compound	symmetry	system	expt.	theory	remark	result
ScGa$_2$AlN$_4$	#8	-	-	GGA-PBE	doubtful	m$_e$* 0.45 m_0
SrCrNiO$_4$	#59	-	-	PBE+U	-	volume 12.8 Å³/atom
Al$_4$PAs$_2$Sb	#25	-	-	DFT-LDA	-	m$_e$* 0.26 m_0
ordered SnS$_{0.25}$Se$_{0.75}$	#6	-	SnS0.25Se0.75 (alloy, Pnma): band gap = 0.94 eV (300 K)	HSEsol	-	calculated band gap 1.05 eV
fcc Mg	-	-	Mg (P63/mmc): volume = 23.24 Å³/atom (diffraction)	EAM (force field)	-	volume 22.7 Å³/atom
ordered Cd$_{0.75}$Hg$_{0.25}$S	#156	-	-	GGA-PBEsol	-	hole eff. mass (directional harmonic avg.) 0.204 m_0
rock-salt VN	-	-	VN (B1, Fm-3m): bulk modulus = 268 GPa (film on MgO substrate)	r²SCAN	-	K$_0$ 336 GPa
TiTaAl$_6$	#12	-	-	GGA-PBEsol	-	ΔH$_f$ -0.37 eV/atom
1T-SnSe$_2$	#164	under uniaxial strain of -1.5% in the [1$\bar{1}$00] direction	-	PBE+D3(BJ)	without LO-TO splitting	highest optical phonon frequency at Γ 244 cm^-1
In$_2$GaAlO$_6$	#146	-	-	MACE-MPA-0+D3(BJ) (machine-learned potential)	-	K$_0$ 174 GPa
TaNbSb$_2$O$_{10}$	#6	-	-	GLLB-SC	-	calculated direct band gap 4.043 eV
ZnAl$_2$P$_2$I$_2$	#1	-	-	GGA-PBE	-	crystal density 3.591 g/cc; mean nearest-neighbor separation 2.429 Å; cell parameter a 7.286 Å; lattice parameter b 7.433 Å; unit-cell parameter c 7.907 Å